Simulation summary

We ran PET-OMat-S+D3(BJ) (machine-learned potential) on a sheet of Ga2TeSe (space group P63mc, no. 186) (2 layers) and found that its energy of cleavage is 0.31 J m⁻².

When the (11-20) surface of InGaAsSb (space group P3m1) (8.6 Å film) is calculated with MACE-MPA-0 (machine-learned potential), the specific surface energy is 0.27 J m⁻².

We ran HSE on a sheet of Be2PI (space group R3m, no. 160) (3 layers) (remark: doubtful: the gap is so narrow that the bands may be crossed or inverted) and found that its computed direct gap Eg,dir is 1.119 eV.

We ran GGA-PBEsol on a (001) film of HfC (about 9 Å thick) and found that its DOS within ~0.2 eV of EF is 0.156 states/eV per atom.

When a (110) film of AuGaAl (about 11 Å thick, with Mg for the outermost Al) is calculated with GGA-PBEsol, the average nearest-neighbor distance ⟨dNN⟩ is 2.591 angstrom, the thickness d from the bottommost to the topmost atom is 9.334 angstrom and the first-neighbor distance from a substitutional site to the film's host atoms is 2.732 angstrom.

We ran LDA (VWN) on the (110) surface of NiCuZn2 (space group Pmmm) (8.4 Å film) (remark: doubtful: it includes the strain energy of another functional's geometry) and found that its specific surface energy is 1.64 J m⁻².

When HfMoO5 (010) (space group Cm, no. 8) (5.7 Å film) is calculated with GGA-PBEsol, the VBM depth below vacuum is 6.88 eV.

We ran DFT-LDA on an iron-for-rhodium substitution (Fe_{Rh}) in Zr2Rh (space group I4/mcm, no. 140) (1 in 8) (remark: doubtful: it includes the strain energy of another functional's geometry) and found that its energy of substitution is 1.18 eV.

We ran DFT-LDA on FeCoNi (space group C2/m) (remark: doubtful) and found that its magnetization M is 1.10 Bohr magnetons per atom. In experiments on Fe0.3333Co0.3333Ni0.3333 (alloy, Fm-3m), the saturation moment per atom is 1.7 μB (5 K, SQUID magnetometry).

We ran MACE-MPA-0 (machine-learned potential) on ZrWN2 (space group P-6, no. 174) and found that its elastic modulus C44 is 87.61 GPa, its Hill-averaged Poisson ratio is 0.395, its longitudinal acoustic velocity (polycrystalline average) is 5.467 km s⁻¹, its polycrystalline shear wave velocity is 2.275 km s⁻¹ and its Debye temperature from elastic constants is 338.5 K.

When MgCd2S3 (010) (space group Imm2, no. 44) (6.1 Å film) is calculated with HSE06@PBE, the computed direct gap Eg,dir is 3.150 eV.

When α-quartz SiO2 (0001) (space group P3221, no. 154) (5.5 Å film) is calculated with PW91, the VBM depth below vacuum is 8.35 eV. As measured, SiO2 (amorphous) has an ionisation energy of 9.4 eV.